- monoclinic SnZn5CaLi5 in Cm: PET-MAD-S 1.6 (machine-learned potential) θ_D from elastic constants 226.9 K
- tetragonal CuTi3 in P4/mmm, neutral Va_Ti defect (next to 12 Ti), in the copper-rich limit, using a cell of 32 atoms: r2SCAN defect formation energy 3.21 eV
- Fe8Al2Si in C2/m, (001) surface, 5.3 Å film: HSE06 N(E) within ~0.2 eV of E_F 0.271 states/eV per atom, degree of spin polarisation around E_F 26.78 %, max. atomic spin moment m_s 3.199 μ_B
- orthorhombic AcBr2I in Cmcm: PBEsol (remark: without LO-TO splitting) highest Γ-point phonon frequency 145 cm-1
- monoclinic Nb2Hf2CN2 in C2, P_C defect, 1-in-5 replacement: r2SCAN N(E) within ~0.4 eV of E_F 0.406 states/eV per atom
- Pt5PdSe12 in C2/m, neutral Pt vacancy (site 2 of 3), 36-atom cell, from the pure elements: SevenNet-0 (machine-learned potential) (remark: doubtful: it includes the strain energy of another functional's geometry) defect formation energy 1.96 eV
- triclinic ordered Ga0.2Al0.8As0.4Sb0.6 in P1, neutral O_i defect, 40-atom supercell: r2SCAN max. displacement of host atoms 0.711 angstrom
- cubic potassium hexafluoronickelate in Fm-3m: r2SCAN+rVV10 enthalpy of formation -2.53 eV atom⁻¹ [experimental value: formation enthalpy = -1963 kJ/mol (at 298 K, by solution calorimetry)]